First-principles data

B1WC run on Al₄Te₂SeS (R3m, rhombohedral) finished: computed Eg (direct) = 2.199 eV
PET-OMat-S (machine-learned potential) run on TaO₂ (tantalum dioxide) (P2₁/c, monoclinic) finished: cell volume per atom = 12.0 A^3/atom [experimental value: TaO2 (I41/a): volume = 11.31 Å³/atom (diffraction)]
GW (G₀W₀@r²SCAN) run on SnC₂N₂Se₂ (P1̄, triclinic) finished: computed bandgap energy = 3.47 eV
M11 run on HfK₂Br₅I (I4mm, tetragonal) finished: computed bandgap energy = 8.72 eV
HSEsol run on K₂RbCs₃As₂ (P3m1, trigonal), on the lattice of Cs3RbK2Sb2 finished: computed bandgap energy = 0.29 eV
BEEF-vdW run on Au₂PdMg₄ (R3̄m, rhombohedral) finished: electronic density of states near the Fermi level (within about 0.2 eV) = 0.339 states/eV per atom
MACE-MPA-0 (machine-learned potential) run on CoCdCsH₆ (P312, trigonal), at 3 GPa finished: cell volume per atom = 12.8 A^3/atom
r2SCAN meta-GGA run on FeRhZr₄ (I422, tetragonal) finished: electronic density of states near the Fermi level (within about 0.2 eV) = 0.875 states/eV per atom